| compound | symmetry | case | method | remark | result | experiment |
|---|---|---|---|---|---|---|
| Tl3Ga3SeS2Te3 | P1 | - | HSE06+D3(BJ) | - | formation energy from the elements -0.35 eV atom⁻¹ | - |
| RbK2LaBr6 | R3 | - | r²SCAN | - | low-frequency dielectric constant 5.2 | - |
| Ca3S2Se | P-3m1 | - | PBEsol | - | min. optical phonon freq. at Γ (imag. as negative) 111.6 1/cm; orientationally averaged electronic relative permittivity ε_r,∞ 5.440; mean κ_lat (T = 300 K) 10.07 W/m-K; lattice thermal conductivity κ_⊥ (normal to c) at 300 K 10.56 W/m-K; κ_L,c(300 K) 9.068 W/m-K; mean phonon thermal conductivity κ_ph at 300 K, excluding phonon-isotope scattering 10.60 W/m-K | - |
| Ga4As3Sb | R3m | - | PBEsol | - | average volume per atom 24.1 Å^3/atom | - |
| Li2GaF5 | P4/mmm | - | PBEsol+D3(BJ) | doubtful | hole effective mass (harmonic mean over directions) 2.595 mₑ | - |
| WMoSi4C6 | P3m1 | - | MACE-MPA-0 (machine-learned potential) | - | formation energy from the elements 0.02 eV atom⁻¹ | - |
| MgHgZn2Te3Se | Cm | - | HSE06 | - | effective mass of electrons 0.12 mₑ | - |
| CsRbCa2As2 | P4mm | - | MACE-MPA-0 (machine-learned potential) | without LO-TO splitting | highest phonon wavenumber at q = 0 (without LO–TO splitting) 203 1/cm | - |
| KSbS2 | C2/c | - | r²SCAN | - | minimum first-shell distance around S 2.438 Å; largest S–ligand distance in the first coordination shell 2.773 Å | - |
| TaSi4C4Sn | P3m1 | - | PET-OMat-S (machine-learned potential) | - | average volume per atom 13.1 Å^3/atom | - |
| Ta3RuCd2 | P4/mmm | - | PET-OMat-S (machine-learned potential) | without LO-TO splitting | highest phonon wavenumber at q = 0 (without LO–TO splitting) 168 1/cm | - |
| BaCaO2 | P63/mmc | - | N12 | - | single-crystal elastic constant C13 47.05 GPa; single-crystal elastic constant C33 190.8 GPa; single-crystal elastic constant C44 43.65 GPa; Hill-averaged Poisson ratio 0.276; longitudinal sound speed in the polycrystalline material 5.399 km/s; polycrystalline shear wave velocity 3.003 km/s | - |
| ZrVP | P-62m | - | AM05 | - | average volume per atom 14.9 Å^3/atom | ZrVP (Pnma): volume = 15.39 Å³/atom (diffraction) |
| NbWSe2Te2 | P-6m2 | - | rVV10 | - | average volume per atom 24.6 Å^3/atom | - |
| MnAu3S4 | I-42m | - | PBEsol | - | formation energy from the elements -0.06 eV atom⁻¹ | - |
| Si3Ge2Sn | I-4m2 | -1.2% uniaxial strain along [001] | PET-MAD-S 1.6 (machine-learned potential) | - | strain energy per atom 0.802 meV per atom; uniaxial tensile stress (negative in compression) -0.940 GPa | - |